First-principles data

| Formula | Space group | Case | measured | Theory | Remark | Result |
|---|---|---|---|---|---|---|
| CoSn4 | Ccce | on the lattice of AuSn4 | - | hybrid DFT (HSE06) | - | density of states within about 0.2 eV of the Fermi level 0.465 states/eV per atom |
| KYLuF7 | Amm2 | - | - | AM05 | doubtful | hole mass (harmonic mean over directions) 6.114 m_e |
| tetragonal Sr$_{2}$Cr$_{3}$As$_{2}$O$_{2}$ | No. 119 | at 12 GPa | - | DFT (r2SCAN) | - | change in volume -11.47 % |
| Y2Hf2GeSi | P4mm | - | - | DFT (PBEsol) | - | resistivity at 300 K 57.4 μΩ cm |
| triclinic Si$_{3}$GeTe$_{4}$I$_{4}$ | No. 1 | ε$_{biax}$ = -1.5% in the (010) plane | - | r2SCAN+D3(BJ) | - | longest distance from I to its first shell of neighbours 2.526 Å; strain normal to the (010) plane 0.569 % |
| monoclinic Be$_{2}$Zn$_{2}$TeSe$_{3}$ | No. 6 | - | - | DFT (r2SCAN) | - | mean electronic relative permittivity 6.347; long-wavelength refractive index (mean over directions) 2.519 |
| Ge5Si | I-4m2 | +0.8% biaxial strain in the (001) plane | - | DFT (r2SCAN) | - | volume 22.5 Å³ per atom |
| orthorhombic LaPdIn$_{2}$Si | No. 44 | - | - | HISS | - | density of states within about 0.2 eV of the Fermi level 0.186 states/eV per atom |
| Cs4TeSeS4 | Cm | - | - | PET-OMat-S (machine-learned potential) | - | energy of formation -0.85 eV per atom |
| orthorhombic Na$_{2}$LiTlI$_{4}$ | No. 65 | ε$_{biax}$ = -0.5% in the (010) plane | - | DFT (r2SCAN) | - | energy relative to the unstrained cell 0.208 meV/atom; mean in-plane stress, positive in tension -0.196 GPa |
| Cd2HgZn3Se6 | P3m1 | - | - | r2SCAN+SOC | - | volume 25.7 Å³ per atom |
| hexagonal GaAl$_{2}$N$_{3}$ | No. 186 | +1% biaxial strain in (0001), no Poisson relaxation | GaAl2N3 (alloy, P63mc): refractive index 2.174 (film, in the basal plane, prism coupling at 632.8 nm) | HSE06+BSE | - | refractive index at 589 nm with excitons 2.284 |
| monoclinic Na$_{2}$CaCl$_{4}$ | No. 12 | - | - | hybrid DFT (HSE06) | without LO-TO splitting | top optical phonon 258 cm⁻¹ |
| cubic CsBaHgSb | No. 216 | - | - | vdW-DF3-opt2 | - | volume 38.7 Å³ per atom |
| tetragonal Fr$_{3}$LaF$_{6}$ | No. 87 | - | - | DFT (r2SCAN) | - | volume 26.6 Å³ per atom |
| trigonal Mg$_{3}$ZnSn$_{2}$O$_{8}$ | No. 164 | - | - | DFT (PBEsol) | doubtful: the cell is unstable against strain in DFT | elastic constant C11 147.4 GPa; elastic constant C12 94.64 GPa; elastic constant C13 60.43 GPa; elastic constant C33 298.5 GPa; elastic constant C44 15.94 GPa |
| Fe3N2 | I4/mmm | +1.5% uniaxial strain along [100], other dimensions held | - | SCAN | not the ground state | net moment 0.00 μB per atom |
| monoclinic LaCN$_{2}$I | No. 11 | - | - | DFT (PBEsol) | - | mean electronic relative permittivity 6.139; long-wavelength refractive index (mean over directions) 2.478 |
| tetragonal SrAl$_{2}$S$_{4}$ | No. 97 | ε$_{biax}$ = -0.8% in the (110) plane | - | hybrid DFT (HSE06) | - | computed smallest direct gap 4.979 eV; energy relative to the unstrained cell 0.919 meV/atom; mean in-plane stress, positive in tension -0.786 GPa |
| Cs2Bi2O5 | P1 | -2.25% uniaxial strain along [100], other dimensions held | - | evGW0@r2SCAN | - | computed smallest direct gap 3.858 eV |
| tetragonal CuInSnS$_{4}$ | No. 82 | - | - | DFT (PBEsol) | - | shear modulus (Hill average) 19.13 GPa; Young's modulus (Hill average) 48.52 GPa; elastic constant C11 48.21 GPa; elastic constant C12 24.22 GPa; elastic constant C13 28.90 GPa |
| cubic Ir$_{2}$Si | No. 225 | - | - | PET-OMAD-S (machine-learned potential) | without LO-TO splitting | top optical phonon 383 cm⁻¹ |
| Ti2CoIr3 | R-3m | - | - | DFT (r2SCAN) | doubtful: the cells may be in different spin or electronic states, so their differences needn't come from the stated change | volume 14.7 Å³ per atom |
| Nb6TaAl | Cmmm | - | - | DFT (PBEsol) | without LO-TO splitting | top optical phonon 322 cm⁻¹ |